First-principles data

With PET-OMat-S (machine-learned potential), we obtain for a Ni_{Cu} center in copper (Fm3̄m) (1 out of 27) a substitutional energy of -0.01 eV.

With r2SCAN meta-GGA, we obtain for Sn substituting for Si in Heusler Co2MnSi (Fm-3m) (1 in 8) (remark: doubtful: it includes the strain energy of another functional's geometry) a substitutional energy of 1.92 eV.

With PW91, we obtain for the (112̄0) surface plane of hexagonal diamond silicon (P6₃/mmc) (7.6 Å slab, dangling bonds saturated with H) an E_vac − E_CBM of 3.28 eV.

Calculations on 2H-barium manganite (P6₃/mmc) with HSE06 hybrid DFT (remark: not the ground state) yield a max. atomic spin moment ms of 2.926 μB. Experiment gives it an ordered moment of 1.31 μB (for Mn, 1.7 K, neutron powder diffraction).

Calculations on MgCdS2 (R-3m) with LAK yield a computed smallest direct gap of 2.483 eV.

Calculations on the (110) surface plane of Ta₃Mo₃N₄ (P4mm) (8.6 Å thin film) with PET-OMat-S (machine-learned potential) yield a surface formation energy of 1.80 J m⁻².

Calculations on the (100) surface plane of Ga₄AlP₅ (I4̄) (17.4 Å thin film) with DFT (PBEsol) yield a computed smallest direct gap of 1.304 eV.

Calculations on the (110) surface plane of LaSO (Cmce) (10.7 Å thin film) with DFT (PBEsol) yield a computed smallest direct gap of 1.844 eV.

With PET-MAD-S 1.6 (machine-learned potential), we obtain for silver indium telluride (I4̄2d) a heat of formation of -0.38 eV atom⁻¹. Measurements on it find a formation enthalpy of -123 kJ/mol.

Calculations on the (112̄0) surface plane of LiMoC₂ (R3̄m) (9.2 Å thin film) with r2SCAN meta-GGA yield a mean nearest-neighbor separation of 1.994 Å, a slab thickness d between the centres of the outermost atoms of 7.896 Å and a min. internuclear distance of 1.877 Å.

Calculations on BaSi₆ (Cmcm) with DFT-LDA yield a V/N of 19.3 Å³/atom. As measured, it has a volume of 19.84 Å³/atom (293 K, diffraction).

Calculations on the (010) surface plane of LaPt₂GeSi (Pmm2) (15.1 Å thin film) with r2SCAN meta-GGA yield a vacuum work function of 4.05 eV.